| compound | space group | system | functional | remark | result | observed |
|---|---|---|---|---|---|---|
| HgCu5 | Amm2 | - | PET-MAD-S 1.6 (machine-learned potential) | - | lowest zone-center optical phonon frequency (negative if imaginary) 55.87 cm⁻¹ | - |
| CuGa2SbSe2 | I-4m2 | - | r²SCAN | - | calculated band gap 0.00 eV | - |
| Pb3SnS4 | Cmmm | at 6 GPa | PBE0 | doubtful: the run may have ended in a false, metastable or unconverged electronic or spin state | calculated band gap 0.79 eV | - |
| Ti5As3 | P6_3/mcm | - | PBEsol | - | E_form -0.94 eV per atom | - |
| Nb5MoRu4 | P4/mmm | - | SevenNet-l3i5 (machine-learned potential) | - | volume per atom 16.3 Å3/atom | - |
| IrPb | P6_3/mmc | - | r²SCAN | - | unit cell dimension a 4.149 Å; cell length c 5.663 Å; density 15.71 g/cm³; nearest-neighbor distance averaged over all atoms 2.782 Å | a = 3.993, c = 5.566 Å (NiAs type, 298 K) |
| pyrite-type SiN2 | - | -1.2% biaxial strain in the (001) plane | DD-PBE0 | - | calculated band gap 7.11 eV | - |
| RbAg2AuS2 | C2/m | C2/m order with 33% unlike pairs | r2SCANh | doubtful: it includes the strain energy of another functional's geometry | energy relative to the C2/m ordering with 67% unlike pairs 8.037 meV atom⁻¹ | - |
| SbNO | Cc | - | MACE-MPA-0 (machine-learned potential) | - | volume per atom 23.0 Å3/atom | - |
| HfGeO4 | I-4m2 | - | DSH | - | calculated smallest valence-to-conduction band gap at the same k-point 6.518 eV | - |
| Pb2Bi2S5 | P3m1 | P3m1 order with 36% unlike pairs | HSE06 | doubtful: it includes the strain energy of another functional's geometry | E_form -0.38 eV per atom | - |
| Ir3Au | I4/mmm | - | MACE-MPA-0 (machine-learned potential) | - | bulk modulus B0 302 GPa | - |
| MgNa2SnTe4 | I-4 | - | HSE06 | doubtful: it relaxed to a cell whose proportions differ from the given one's by over 8% | lowest zone-center optical phonon frequency (negative if imaginary) 34.32 cm⁻¹ | - |
| TlVF8 | Amm2 | +2% uniaxial strain along [001] | HSE06 | - | calculated smallest valence-to-conduction band gap at the same k-point 4.171 eV; elastic strain energy 0.365 meV atom⁻¹; σ (uniaxial, tension positive) 0.598 GPa | - |
| Mg2ZrSiO6 | R3 | - | r²SCAN | - | calculated band gap 5.11 eV | - |
| C14H10N4O4 | P-1 | -2.4% uniaxial strain along [100] | rVV10 | - | volume per atom 10.1 Å3/atom | unstrained C14H10N4O4 (P-1): volume = 10.53 Å³/atom (298 K, diffraction) |